{"formula": "CaSe2", "sg": "#12", "xc": "r2SCAN", "E_f [eV/atom]": -1.4}
{"formula": "V3Si", "sg": "P4/mmm", "xc": "PBEsol", "volume [A^3/atom]": 13, "measured": "V3Si (Pm-3n): volume 13.03 Å³/atom (diffraction)"}
{"formula": "VPb2O4", "sg": "#139", "xc": "TPSS", "magnetization M [Bohr magnetons per atom]": 0.1}
{"formula": "Ta6O", "sg": "#12", "case": "under 15 GPa", "xc": "r2SCAN", "a [Å]": 4.788, "b-axis lattice constant [Å]": 9.440, "lattice parameter c [Å]": 4.782, "crystal density [g/cm3]": 17.02, "average nearest-neighbor distance ⟨d_NN⟩ [Å]": 2.135, "shortest O–neighbor distance in the first coordination shell [Å]": 2.029}
{"formula": "CuLi4NBrCl", "sg": "#44", "case": "(010)-plane biaxial strain: -0.5%", "xc": "PBEsol", "remark": "doubtful", "ε_s": 9}
{"formula": "BiAuNa2", "sg": "#63", "xc": "r2SCAN", "calculated VBM–CBM gap [eV]": 0.6}
{"formula": "GaInCu2S4", "sg": "#121", "xc": "PBEsol", "bulk modulus B_0 [GPa]": 82}
{"formula": "Sc2TeS", "sg": "#160", "case": "(11-20)-plane biaxial strain: -1%", "xc": "PBEsol", "calculated VBM–CBM gap [eV]": 0.0}